optB88-vdW run on orthorhombic PtRb₂S₂ (Immm, no. 71), biaxially strained by +1.5% in the (001) plane finished: calculated min. direct gap = 1.659 eV
LDA run on PtNiSi4 (R-3m), at 2.5 GPa finished: density of states N(E) averaged over approximately EF ± 0.2 eV = 0.322 states/eV per atom
rSCAN run on hexagonal AgCaGe (P-62m, no. 189) finished: average volume per atom = 21.4 Å^3/atom
PET-OMat-S (machine-learned potential) run on trigonal ordered Sn₀.₂₅Si₀.₇₅ (P3m1, no. 156) finished: average volume per atom = 23.7 Å^3/atom
LDA run on epsilon-iron monosilicide (P2₁3, no. 198), P = 4 GPa (remark: doubtful: the gap is so narrow that the bands may be crossed or inverted) finished: calculated bandgap energy = 0.11 eV; vs expt.: FeSi (P213) at ambient pressure: band gap 0.06 eV (electrical transport)
PBEsol run on Sn2Si3Ge5 (Imm2), -1.5% uniaxial strain along [010] finished: average volume per atom = 23.7 Å^3/atom
PBE+SOC run on MoO3, sheet finished: calculated bandgap energy = 1.58 eV
r²SCAN run on tetragonal CrReSr₃O₇ (I4mm, no. 107) finished: maximum local spin moment = 2.680 Bohr magnetons
MACE-MPA-0 (machine-learned potential) run on hexagonal TiC (titanium carbide) (P-6m2, no. 187) finished: E − E_rocksalt = 593.4 meV/atom
PW91 run on rhombohedral AlInO₃ (R-3c, no. 167) finished: wavenumber of the lowest-lying optical phonon at the Brillouin zone centre (negative if imaginary) = -114.5 cm^-1
PBE run on monoclinic ZnCd₅SSe₅ (Cm, no. 8), -1.2% [010] uniaxial strain finished: harmonic mean of the directional hole effective masses = 0.177 m₀, strain-induced change in total energy = 0.696 meV/atom, uniaxial stress σ (positive in tension) = -0.569 GPa
r²SCAN run on tetragonal CuPb₂TeO₆ (I4/m, no. 87), biaxially strained by +2% in the (001) plane finished: average volume per atom = 13.1 Å^3/atom
LDA (VWN) run on monoclinic YLaNa₂O₄ (C2/m, no. 12), -1% [100] uniaxial strain finished: CBM effective mass = 0.45 m₀
MACE-MPA-0+D3(BJ) (machine-learned potential) run on trigonal cesium antimony bromide (P-3m1, no. 164), uniaxial strain ∥ [1-100]: +2%, transverse dimensions constant finished: wavenumber of the lowest-lying optical phonon at the Brillouin zone centre (negative if imaginary) = 14.56 cm^-1
PBE run on orthorhombic Rb₂S₃ (rubidium trisulfide) (Cmc2₁, no. 36), biaxially strained by -0.5% in the (100) plane finished: calculated min. direct gap = 1.367 eV
PET-OMat-S+D3(BJ) (machine-learned potential) run on orthorhombic CaSrAsI (Pmm2, no. 25), biaxially strained by -0.5% in the (001) plane finished: strain-induced change in total energy = 0.100 meV/atom, half-trace of the in-plane stress tensor (compression negative) = -0.073 GPa